First-principles data

According to r2SCAN-L, ordered Ge0.25Si0.75 (P-4m2, No. 115) (ε_[100] = +2.4%, uniaxial) has an energy relative to the unstrained structure of 6.106 meV per atom and a uniaxial stress (tension positive) of 3.781 GPa.
According to GGA-PBEsol, In3AlAs3Sb (Pmm2) has a Hill shear modulus of 27.00 GPa, a Young's modulus (Voigt–Reuss–Hill average) of 69.58 GPa, a Poisson's ratio (Voigt–Reuss–Hill average) of 0.288, a H_V (empirical estimate) of 4.077 GPa, a polycrystalline longitudinal sound velocity of 4.140 km s⁻¹ and a transverse acoustic velocity v_T in polycrystalline form of 2.258 km s⁻¹.
According to GGA-PBEsol, AuC4Cs2N4Rb (Cc, No. 9) (remark: doubtful) has a direction-averaged hole mass m_h (harmonic mean) of 5.533 m0.
According to BEEF-vdW, Ba2Zn3 (R-3m) has a calculated electronic band gap of 0.00 eV.
At the AM05 level, the iron boride Fe2B (C2/m, No. 12) shows a magnetic moment of 1.29 μ_B/atom. Experiment gives Fe2B (I4/mcm) a net moment of 1.27 μB/atom (at a low temperature, by magnetometry, on a single crystal).
At the MACE-MPA-0 (machine-learned potential) level, MnZn2CoSe4 (P-42m) (+1.5% uniaxial strain along [001], other dimensions held) (remark: doubtful: it relaxed to a cell whose proportions differ from the given one's by over 8%) shows an energy relative to the unstrained structure of 0.570 meV per atom and a uniaxial stress (tension positive) of 0.528 GPa.
According to GGA-PBEsol, H4NF (P63mc) (at 9 GPa) (remark: without LO-TO splitting) has a top zone-centre optical mode of 3204 cm^-1. Experiment gives H4NF (P63mc) at ambient pressure a highest zone-centre phonon of 2876 cm⁻¹ (powder, Raman spectroscopy).
At the GW (G0W0@HSE06) level, the barium oxide BaO (P42/mnm, No. 136) shows a calculated electronic band gap of 2.99 eV. Experiment gives BaO (NaCl structure, Fm-3m) a band gap of 3.98 eV (2 K, direct, at X).
At the GGA-PBEsol level, MgBeZn2S4 (R3m) shows an elastic stiffness coefficient c13 of 45.23 GPa, an elastic stiffness coefficient c33 of 148.7 GPa, an elastic stiffness coefficient c44 of 24.15 GPa, a Poisson's ratio (Voigt–Reuss–Hill average) of 0.321, a polycrystalline longitudinal sound velocity of 5.977 km s⁻¹ and a transverse acoustic velocity v_T in polycrystalline form of 3.072 km s⁻¹.
At the PET-OMat-S+D3(BJ) (machine-learned potential) level, the magnesium cadmium zinc selenide MgCdZn3Se5 (R3m, No. 160) shows an elastic stiffness coefficient c44 of 15.94 GPa, a Poisson's ratio (Voigt–Reuss–Hill average) of 0.341, a polycrystalline longitudinal sound velocity of 4.090 km s⁻¹, a transverse acoustic velocity v_T in polycrystalline form of 2.010 km s⁻¹ and a Debye temperature from elastic constants of 231.6 K.
At the DFT-LDA level, WTe2 (R3m) shows a calculated lowest direct bandgap of 1.240 eV.
At the PBEsol+DMFT level, T′-La2CuO4 (I4/mmm) (+1% biaxial strain in the (110) plane) shows a calculated electronic band gap of 0.00 eV.
According to MS2, LuAlSi2 (P-3m1) (remark: doubtful: it includes the strain energy of another functional's geometry) has a heat of formation of -0.31 eV/atom.
At the r²SCAN level, As4IKO6 (P6/mmm, No. 191) shows a volume of 18.7 Å3/atom. Measurements on it find a volume of 18.45 Å³/atom (diffraction).
At the GGA-PBEsol level, the yttrium niobium selenide YNbSe4 (C2/c, No. 15) (+2% biaxial strain in (010), no Poisson relaxation) shows a lowest optical-branch frequency at the BZ center (negative for an imaginary mode) of 45.80 cm^-1.
At the HSEsol level, Nb3Zn (Pm-3n) shows a calculated electronic band gap of 0.00 eV.
According to optB86b-vdW, TiCo2Al2 (I4/mmm) (at 6 GPa) has a calculated electronic band gap of 0.00 eV.
At the HSE level, the lanthanum gold aluminum silicide LaAuAlSi2 (I4mm, No. 107) shows a heat of formation of -0.56 eV/atom.
At the SCAN+rVV10 level, MoPt3Se2Te6 (P3m1, No. 156) shows a density of states within about 0.4 eV of the Fermi energy of 0.426 states/eV per atom.
According to r²SCAN, AlHf2Ti intermetallic (P4/mmm, No. 123) (in the HgHf2Ti lattice) (remark: without LO-TO splitting) has a top zone-centre optical mode of 260 cm^-1.
At the HSE level, Pb2SeSn2Te3 (R3m, No. 160) ((0001) in-plane biaxial strain of +0.5%) (remark: doubtful: the cells may differ in a second way, such as a distortion that only some of them made, so their differences needn't come from the stated change) shows a lowest optical-branch frequency at the BZ center (negative for an imaginary mode) of -39.71 cm^-1.
At the r²SCAN level, MgAg2SnSe4 (I-42m) (-0.5% biaxial strain in the (100) plane) shows an energy relative to the unstrained structure of 0.156 meV per atom and an average in-plane normal stress (+ tensile, − compressive) of -0.188 GPa.
At the HSE level, CuLaOTe (P4/nmm, No. 129) shows a heat of formation of -2.08 eV/atom.
According to GGA-PBEsol, Zr2As2TeSe (Imm2) has a density of states within about 0.4 eV of the Fermi energy of 0.182 states/eV per atom.